Calculated properties

Task: estimate the PET-MAD-S 1.6+D3(BJ) (machine-learned potential) result for H8MgSrZn2 (Cmmm).
Answer: E_f -0.08 eV atom⁻¹

Task: estimate the r2SCAN meta-GGA result for AlCuGa (F-43m).
Answer: DOS near E_F (about ±0.2 eV) 0.256 states/eV per atom, avg. Fermi velocity v_F 12.47 10⁵ m/s, orientationally averaged unscreened plasma frequency 8.408 eV and product of resistivity and electron mean free path, averaged over directions 9.211 10⁻¹⁶ Ω m²

Q: What does r2SCAN meta-GGA give for ordered Mg0.5Zn0.5Zr (P4mm)?
A: The 300 K lattice-scattering resistivity in the basal plane is 40.54 μΩ·cm, the e-ph resistivity at 300 K (I ∥ c) is 104.7 μΩ·cm, the λ_ep is 0.709 and the electronic mean free path ℓ at 300 K is 3.373 nm.

Q: What does r2SCAN meta-GGA give for OPo2Rb6 (P-3m1)?
A: The electron effective mass is 0.24 m0.

Q: What does r2SCAN meta-GGA give for C2CuNa (P4/mmm)?
A: The cell parameter a is 3.725 Å, the c lattice constant is 4.913 Å, the volumetric mass density is 2.692 g cm⁻³, the average nearest-neighbour interatomic distance is 1.757 Å, the distance from carbon to the closest atom in its first coordination shell is 1.244 Å and the longest center-to-vertex distance in the C coordination polyhedron is 1.244 Å.
When it is measured, a = 3.766 Å (X-ray powder diffraction).

Q: What does HISS give for ordered ZnGa0.5Al0.5 (C2/m) (P = 4 GPa)?
A: The V/N is 15.2 Å³/atom.

Task: estimate the DFT (PBEsol) result for N2NbTi (Pmma).
Answer: wavenumber of the lowest-lying optical phonon at the Brillouin zone centre (negative if imaginary) 194.6 1/cm, λ_ep 0.452 and electronic mean free path ℓ at 300 K 5.050 nm

Q: What does HSE06 hybrid DFT give for SiTaTi (I4/mmm) (cell parameters taken from ZrTiSi)?
A: The DOS near E_F (about ±0.2 eV) is 0.491 states/eV per atom.